PBE predicts that SrFeZrTiO6 (F-43m) (on the lattice of SrCaZrTiO6) has a net magnetization of 0.40 Bohr magnetons per atom.

PET-OMAD-S (machine-learned potential) predicts that InZn2AgSe4 (I-42m) has an elastic modulus C44 of 29.27 GPa, a Poisson's ratio (Hill) of 0.335, a polycrystalline longitudinal sound velocity of 3.911 km/s, a shear sound speed (polycrystalline) of 1.946 km/s and an elastic Debye temperature θ_D of 223.2 K.

r2SCAN gives rock-salt cadmium sulfide (Fm-3m) an average volume per atom of 20.4 Å^3/atom. As measured, CdS (F-43m) has a volume of 24.81 Å³/atom (diffraction).

r2SCAN predicts that Zr4GeBi7 (Pm) has an average volume per atom of 25.8 Å^3/atom.

PBE gives Ti2HfBa3O9 (P4/mmm) (remark: doubtful) an orientationally averaged effective hole mass (harmonic average) of 1.298 m0.

PET-OMat-S (machine-learned potential) gives SnIn2AgAu4 (Pmm2) a formation enthalpy of -0.15 eV per atom.

GW (G0W0 from PBE) predicts that zinc-blende GaAs (F-43m) has a calculated E_g^dir of 0.600 eV. Experiment gives it a band gap of 1.43 eV (zincblende).

LDA gives ZnSnAs2 (zinc tin arsenide) (P-4m2) a formation enthalpy of -0.09 eV per atom. Experimentally, ZnSnAs2 (I-42d) has a formation enthalpy of -58.6 kJ/mol, or -0.152 eV/atom.

PBE predicts that WC2SiO8 (P3) has a N(E) within ~0.4 eV of E_F of 0.350 states/eV per atom.

r2SCAN gives GaIn3P2As2 (Cm) (uniaxially strained by -0.5% along [010]) an average volume per atom of 25.5 Å^3/atom.

LDA+U gives CoMnF4 (Cmmm) (uniaxially strained by +0.8% along [100]) a net magnetization of 0.33 Bohr magnetons per atom.

SCAN gives HfTaVSi6 (P2) a N(E) within ~0.2 eV of E_F of 0.253 states/eV per atom.

PBEsol predicts that Zr3CN (R3c) (+1% biaxial strain in the (0001) plane) has a N(E) within ~0.2 eV of E_F of 0.751 states/eV per atom, an E_strain of 3.416 meV per atom and a half-trace of the in-plane stress tensor (compression negative) of 3.862 GPa.

PBEsol gives beta-copper(I) chloride ((0001) plane strained biaxially by -1.5%) a strain component in the direction normal to (0001) of 1.691 %.

r2SCAN gives Ir2MoSi6 (P-3m1) (at 5 GPa) a calculated band gap of 0.00 eV.

rev-vdW-DF2 gives FeTe (iron telluride) (Cmme) ((001) plane strained biaxially by -2.4%) a calculated band gap of 0.00 eV.

PBE predicts that ZnCd2Cl6 (P-3m1) (uniaxial [11-20] strain of +4.5%, laterally clamped) has an electron band mass of 0.85 m0.

PBE predicts that a 2D form of GeBiSbTe4 (in-plane strain: +2%, biaxial) (remark: doubtful) has an IP of 4.76 eV.

PET-MAD-S 1.6 (machine-learned potential) predicts that Pb2NI (R-3m) has a minimum optical phonon frequency ω_min at the Γ point (imaginary modes negative) of 47.80 cm⁻¹.

rSCAN gives TiSiO4 (titanium orthosilicate) (Cmmm) (remark: doubtful: it includes the strain energy of another functional's geometry) a formation enthalpy of -3.00 eV per atom.

PBEsol gives SnGe3 (P-4m2) (-1% uniaxial strain along [110]) a N(E) within ~0.2 eV of E_F of 0.054 states/eV per atom, an E_strain of 0.615 meV per atom and a uniaxial tensile stress (negative in compression) of -0.775 GPa.

PET-OMat-S (machine-learned potential) predicts that a 2D form of Sb2S3 (antimony trisulfide) has a mean 2D Young's modulus of 54.73 N/m.

PBE gives Al2In2PSbAs2 (C2) a formation enthalpy of -0.31 eV per atom.

SevenNet-0 (machine-learned potential) gives SnZrBa2O6 (P4/mmm) ((110) plane strained biaxially by -1.2%) an E_strain of 4.131 meV per atom and a half-trace of the in-plane stress tensor (compression negative) of -3.747 GPa.